First-principles data

When Mg2Y (P63/mmc) is measured, the volume is 25.47 Å³/atom (diffraction).
Q: What does r²SCAN give for Mg2Y (space group Fd-3m, No. 227)?
A: The volume per atom is 26.0 Å3/atom.

Task: estimate the r²SCAN result for Ca3CuAl3Sn2 (space group P-62m).
Answer: volume per atom 22.7 Å3/atom